Simulation summary

Task: estimate the GAM result for Al3RhY3Ge2 [P-62m].
Answer: E_form -0.62 eV/atom

Task: estimate the PET-OMAD-S (machine-learned potential) result for MgCaTe2 [R-3m] (remark: without LO-TO splitting).
Answer: highest optical phonon frequency at Γ 250 cm⁻¹

Q: What does PET-OMat-S+D3(BJ) (machine-learned potential) give for As2SeSBr2 [Pm]?
A: The mean atomic volume is 25.7 Å³/atom.

Q: What does optB88-vdW give for K2NaI3 [P-3m1]?
A: The harmonic average of the effective mass of holes over crystal directions is 0.986 m_0.

When As2Se3 (P21/c) at ambient pressure is measured, the volume is 25.93 Å³/atom (diffraction).
Q: What does DFT-LDA give for As2Se3 [P-3m1] (pressurized to 1 GPa)?
A: The mean atomic volume is 21.7 Å³/atom.

Task: estimate the r2SCAN meta-GGA result for TaCsAs2 [I-42d] (remark: without LO-TO splitting).
Answer: highest optical phonon frequency at Γ 320 cm⁻¹

Task: estimate the PET-MAD-S 1.6+D3(BJ) (machine-learned potential) result for PbFrF3 [Pm-3m].
Answer: mean atomic volume 22.6 Å³/atom

Q: What does MGGAC give for Al2GaInP2Sb2 [Pm]?
A: The computed band gap E_g is 1.09 eV.

Task: estimate the r2SCAN+SOC result for In2RaH6 [R3m].
Answer: E_form 0.04 eV/atom

Task: estimate the DFT (PBEsol) result for Sb2CrO2Se3 [I4/mmm].
Answer: E_form -0.62 eV/atom

Q: What does DFT (PBEsol) give for PtSrBa [I4mm] (lattice parameters set to BaSrCu values)?
A: The N(E) within ~0.2 eV of E_F is 0.629 states/eV per atom and the Drude plasma frequency for light polarized along c is 2.369 eV.

Task: estimate the WC result for TlSe-type In0.5Ga0.5Te (under biaxial strain of +2% in the (110) plane).
Answer: computed band gap E_g 0.00 eV

Q: What does DFT-LDA give for AlCuIr2 [Fm-3m]?
A: The E_form is -0.37 eV/atom.

Q: What does r2SCAN meta-GGA give for GaLi3 [Fm-3m] (under biaxial strain of -2.4% in the (110) plane)?
A: The mean atomic volume is 15.3 Å³/atom.

Experimentally, MgSb2O6 (P42/mnm) has a band gap of 4.05 eV (powder, UV-vis diffuse reflectance).
Q: What does HISS+SOC give for MgSb2O6 [C2/m]?
A: The computed minimum direct band gap is 4.616 eV and the harmonic average of the effective mass of holes over crystal directions is 3.724 m_0.

Q: What does PET-OMat-S (machine-learned potential) give for Pb3GeSe4 [P4/mmm]?
A: The C44 is 13.29 GPa, the Voigt-Reuss-Hill Poisson ratio ν_VRH is 0.289, the aggregate compressional wave velocity V_P is 3.305 km/s, the transverse sound velocity v_t of the polycrystalline aggregate is 1.801 km/s and the θ_D from the mean sound velocity is 195.9 K.

When Si (Fd-3m) at ambient pressure is measured, the highest zone-centre phonon is 520 cm⁻¹ (Raman scattering).
Q: What does DFT (PBEsol) give for Si [Ia-3] (pressurized to 4.5 GPa) (remark: without LO-TO splitting)?
A: The highest optical phonon frequency at Γ is 492 cm⁻¹.

Q: What does DFT (PBEsol) give for YScAl2N4 [C2/m] (-1.2% biaxial strain in the (010) plane)?
A: The strain energy is 4.100 meV/atom and the direction-averaged in-plane stress σ_ip (positive for tension) is -5.299 GPa.

When PdF3 (R-3c) is measured, the volume is 12.78 Å³/atom (diffraction).
Q: What does DFT (PBEsol) give for PdF3 [R-3c]?
A: The mean atomic volume is 13.4 Å³/atom.

Task: estimate the r2SCAN meta-GGA result for ZnMgNa2Cs2O4 [C2].
Answer: E_form -1.71 eV/atom

Q: What does r2SCAN0 give for YNa3O3 [Pm-3m]?
A: The computed band gap E_g is 4.11 eV.

Task: estimate the DFT (PBEsol) result for AlZnSbTe [R3m] (uniaxial strain ε = -2% along [1-100]).
Answer: strain energy 2.538 meV/atom and uniaxial stress (+ tensile, − compressive) -1.415 GPa

Q: What does HSE06 hybrid DFT give for AlAuNi2 [P4/mmm]?
A: The softest optical mode frequency at q = 0 (negative if unstable) is 125.4 cm⁻¹.

Q: What does PET-OMat-S (machine-learned potential) give for GaIn3As3Sb [Pm] (remark: without LO-TO splitting)?
A: The highest optical phonon frequency at Γ is 210 cm⁻¹.

Task: estimate the PET-OMat-S (machine-learned potential) result for ReV3 [P4/mmm].
Answer: mean atomic volume 13.7 Å³/atom

In the lab, In2O3 (R-3c) shows a volume of 12.61 Å³/atom (diffraction).
Task: estimate the r2SCAN meta-GGA result for corundum-type In2O3 [R-3c].
Answer: mean atomic volume 12.8 Å³/atom

Task: estimate the SCAN+rVV10 result for Sc2ZrGaO [P4/mmm].
Answer: E_form -1.58 eV/atom

Task: estimate the HSE06 hybrid DFT result for PbHf3O8 [I-42m].
Answer: computed band gap E_g 3.55 eV

Q: What does DFT (PBEsol) give for MgCaRb2As2 [P-4m2]?
A: The E_form is -0.75 eV/atom.

Task: estimate the SevenNet-0+D3(BJ) (machine-learned potential) result for ZnAl2SnO6 [P-3m1].
Answer: softest optical mode frequency at q = 0 (negative if unstable) 47.29 cm⁻¹

Q: What does HSE06 hybrid DFT give for Zn2AgBO4 [I-42m]?
A: The computed minimum direct band gap is 3.066 eV and the harmonic average of the effective mass of holes over crystal directions is 1.328 m_0.

Task: estimate the SG4 result for ordered Ge0.4375Si0.5625 [R3m] (remark: doubtful: it includes the strain energy of another functional's geometry).
Answer: E_form 0.01 eV/atom